Computed values

PET-OMat-S (machine-learned potential) gives Al7P2As5 [R3m] a shear modulus (Hill average) of 41.37 GPa, a Young's modulus (Hill average) of 104.0 GPa, an elastic constant C11 of 133.7 GPa, an elastic constant C12 of 43.64 GPa, an elastic constant C13 of 35.54 GPa and an elastic constant C33 of 143.6 GPa.
MACE-MPA-0 (machine-learned potential) predicts that Sn5Si7 [P3m1] has a formation energy of 0.1 eV/atom.
PBE gives ordered Ta₀.₅Nb₀.₅B [P2₁/m, no. 11] (P21/m order with 40% unlike pairs) (remark: doubtful: it includes the strain energy of another functional's geometry) an energy relative to the Amm2 order of -0.520 meV/atom.
PBEsol predicts that ilmenite silver antimonate [R3̄, no. 148] has a volume of 14 Å³/atom. When AgSbO3 (Fd-3m) is measured, the volume is 13.44 Å³/atom (298 K, diffraction).
vdW-DF gives GeHgS₂ [P6̄m2, no. 187] (on the lattice of HgSnS2) a density of states within about 0.2 eV of the Fermi level of 0.189 states/eV per atom.
HSE03 predicts that MgO₁₀Si₄Zn [Amm2, no. 38] (on the lattice of MgZnGe4O10) has a theoretical band gap of 4.0 eV.
PBEsol gives PbF₂ (lead(II) fluoride) [Fm3̄m, no. 225] (+1.5% biaxial strain in the (111) plane) (remark: doubtful) a static dielectric constant of 34. As measured, unstrained PbF2 (cubic, Fm-3m) has a static permittivity of 29.3.
PBEsol predicts that AuTa [P4/mmm] has a density of states within about 0.2 eV of the Fermi level of 0.661 states/eV per atom, a mean Fermi velocity of 6.291 10⁵ m/s, a shear modulus (Hill average) of 83.79 GPa, a Young's modulus (Hill average) of 223.0 GPa, an elastic constant C11 of 318.3 GPa and an elastic constant C12 of 146.1 GPa.
PBE gives HfZrSnS6 [P3m1] a density of 4.910 g/cm³, a mean distance to the nearest neighbour of 2.639 Å, a lattice constant a of 4.474 Å, a lattice constant c of 11.33 Å and a mean distance from the S site to its first shell of neighbours of 2.987 Å.
r2SCAN predicts that rutile titanium dioxide [P4₂/mnm, no. 136] (-1.5% biaxial strain in the (001) plane) has a volume of 10 Å³/atom. Experiment gives unstrained TiO2 (P42/mnm) a volume of 10.41 Å³/atom (diffraction).
r2SCAN predicts that Ga₃Li [Pm3̄m, no. 221] (on the lattice of LiAl3) has a mean distance to the nearest neighbour of 2.829 Å and a mean distance from the Ga site to its 12 nearest neighbours of 2.829 Å.
LDA (VWN)+U predicts that CdNiO₂ [R3̄m, no. 166] (+2.4% biaxial strain in the (0001) plane, other dimensions held) has a largest spin moment on one atom of 1.765 μB.
PBEsol gives Al₃AsSb₂ [P3m1, no. 156] (-2% biaxial strain in the (10-10) plane) a mean electron effective mass of 0.11 m_e.
PBE gives Al₂CuIr [P4/mmm, no. 123] (-3% biaxial strain in the (100) plane) a lattice constant c of 5.851 Å, a density of 9.562 g/cm³, a mean distance to the nearest neighbour of 2.595 Å, a shortest distance from Ir to its first shell of neighbours of 2.605 Å, a longest distance from Ir to its first shell of neighbours of 2.605 Å and a strain normal to the (100) plane of 5.546 %.
PBE gives body-centered cubic gold (remark: doubtful) a density of states within about 0.2 eV of the Fermi level of 0.287 states/eV per atom and a mean Fermi velocity of 14.04 10⁵ m/s.
SCAN predicts that YNbO₄ (yttrium niobate) [P4̄m2, no. 115] has a hole mass (harmonic mean over directions) of 1.387 m_e.